C11H4O3S2 (P21): theory against experiment

Volume
- experiment: 12.20 Å³/atom (173 K, diffraction)
- calculated, r²SCAN+rVV10: 11.62 Å³/atom